Q: What does r2SCAN+U+rVV10 give for monoclinic Cu₃Se₂O₆F₂ (No. 12)?
A: The mean atomic volume is 13 A^3/atom.

Task: estimate the r2SCAN result for orthorhombic In₂ZnBa₅ (No. 55).
Answer: mean atomic volume 42 A^3/atom

Q: What does r2SCAN+rVV10 give for K3Ca2PaSe6 (C2/m)?
A: The mean atomic volume is 29 A^3/atom.

Task: estimate the r2SCAN+rVV10 result for CsKNbSeS2 (P-1).
Answer: mean atomic volume 33 A^3/atom

Q: What does r2SCAN+U give for orthorhombic Pu₂Cs₂Cl₇ (No. 65)?
A: The mean atomic volume is 34 A^3/atom.

Task: estimate the r2SCAN result for CeHPo (P-6m2).
Answer: mean atomic volume 23 A^3/atom

Task: estimate the r2SCAN result for orthorhombic Al₄Pd₂CaSr (No. 38).
Answer: mean atomic volume 21 A^3/atom

Task: estimate the r2SCAN result for Pd5Pt2Cu (Immm).
Answer: mean atomic volume 15 A^3/atom

Q: What does r2SCAN give for Sc12Ni5Al (Immm)?
A: The mean atomic volume is 19 A^3/atom.

Task: estimate the r2SCAN result for monoclinic SnGaIn₃ (No. 11).
Answer: mean atomic volume 25 A^3/atom

Experiment gives CdO (Fm-3m) a volume of 12.95 Å³/atom (diffraction).
Task: estimate the r2SCAN result for cubic cadmium(II) oxide (No. 221).
Answer: mean atomic volume 12 A^3/atom

Q: What does r2SCAN give for Ir3Zn8 (C2/m)?
A: The mean atomic volume is 14 A^3/atom.